Computed values

Within PBEsol, WZrSi2 (space group Imm2) is found to have a cell volume per atom of 16.1 Å^3/atom.
Within PBEsol, SrMgAuAg (space group R3m) is found to have a cell volume per atom of 24.7 Å^3/atom.
V3Te2 (space group I4/mmm, tetragonal) was studied in r²SCAN+D3(BJ), where its cell volume per atom equals 18.9 Å^3/atom.
AgAuS2 (space group C2/m, monoclinic) was studied in rVV10, where its cell volume per atom equals 21.3 Å^3/atom.
Within r²SCAN-L, RbTlBa2Br6 (space group R3, rhombohedral) is found to have a cell volume per atom of 43.4 Å^3/atom.
Zr2Co2Ag (space group C2/m, monoclinic) was studied in SOGGA (remark: doubtful), where its cell volume per atom equals 15.8 Å^3/atom.
Rb2Zn2OSe2 (space group C2/m, monoclinic) (under uniaxial strain of +1% in the [100] direction) was studied in r2SCAN, where its cell volume per atom equals 24.2 Å^3/atom.
Within HSE06, MgPb2Sn2Te5 (space group Imm2, orthorhombic) is found to have a cell volume per atom of 32.0 Å^3/atom.
Within PBEsol, lead telluride (PbTe) (space group P6_3/mmc, hexagonal) (-1.2% (11-20) biaxial strain) is found to have a cell volume per atom of 33.7 Å^3/atom. As measured, unstrained PbTe (Fm-3m) has a volume of 29.18 Å³/atom (diffraction).
double perovskite barium zinc tungstate was studied in PET-MAD-S 1.6 (machine-learned potential), where its cell volume per atom equals 13.4 Å^3/atom. Measurements on it find a volume of 13.37 Å³/atom (diffraction).
scandium iodide (ScI3) (space group R-3, rhombohedral) was studied in HSE06+D3, where its cell volume per atom equals 40.1 Å^3/atom.
RhAlBr6 (space group C2, monoclinic) was studied in HSE06+D3, where its cell volume per atom equals 27.4 Å^3/atom.